Q: What does LDA give for UO [Fm-3m]?
A: The calculated band gap is 0.00 eV.

Q: What does revPBE+D3 give for Sr2Bi2O5 [Pnma]?
A: The calculated band gap is 2.30 eV.

Q: What does HSE06 give for Th3P4-type Nd3Te4 (remark: 4f levels left out)?
A: The calculated band gap is 0.00 eV.

Experimentally, BaCuSF (P4/nmm) has a band gap of 3.2 eV (298 K, bulk sample, undoped).
Task: estimate the DD-r2SCANH with spin-orbit coupling result for BaCuSF [P4/nmm] (r2SCAN-optimized structure).
Answer: calculated band gap 3.30 eV

When ScPO4 (I41/amd) is measured, the band gap is 7.2 eV.
Task: estimate the r2SCAN0 result for zircon-type ScPO4 [I4_1/amd].
Answer: calculated band gap 7.92 eV

Task: estimate the vdW-DF3-opt2 result for Tl3CuNb2Se12 [P2_1/c].
Answer: calculated band gap 0.88 eV

In the lab, Ag5IO6 (R-3c) shows a band gap of 1.4 eV (optical).
Q: What does DD-r2SCANH give for Ag5IO6 [R-3c] (r2SCAN-optimized structure) (remark: without spin–orbit coupling, which may invert its bands)?
A: The calculated band gap is 1.36 eV.

Task: estimate the CAM-B3LYP result for Ba2B6O9(OH)4 [P2_1] (r2SCAN-optimized structure).
Answer: calculated band gap 10.44 eV

Task: estimate the HSE06 result for Cs2CrO4 [Pnma].
Answer: calculated band gap 4.79 eV

Experimentally, BiTaO4 (phase not stated) has a band gap of 2.6 eV.
Task: estimate the HISS result for BiTaO4 [Pnna] (r2SCAN-optimized structure).
Answer: calculated band gap 5.09 eV

Experiment gives PtSe2 (1T, P-3m1) a band gap of 0.62 eV (film, bilayer, scanning tunneling spectroscopy).
Task: estimate the LC-ωPBE result for PtSe2 [P-3m1] (r2SCAN-optimized structure).
Answer: calculated band gap 4.82 eV

Task: estimate the RPBE result for spinel CdIn2O4.
Answer: calculated band gap 0.92 eV

When CsSmGeSe4 (P212121) is measured, the band gap is 2.2 eV.
Task: estimate the G₀W₀@PBE result for CsSmGeSe4 [P2_12_12_1] (geometry: r2SCAN-rVV10) (remark: 4f levels left out).
Answer: calculated band gap 2.97 eV

As measured, PbCrO4 (P21/c) has a band gap of 2.3 eV (monazite, monoclinic P21/n, optical absorption).
Task: estimate the HSEsol result for PbCrO4 [P21/c].
Answer: calculated band gap 2.87 eV

Task: estimate the r2SCAN+D3 result for green phase BaTm2CuO5 (remark: 4f levels left out).
Answer: calculated band gap 1.59 eV

Q: What does HSEsol give for rocksalt LaP?
A: The calculated band gap is 0.00 eV.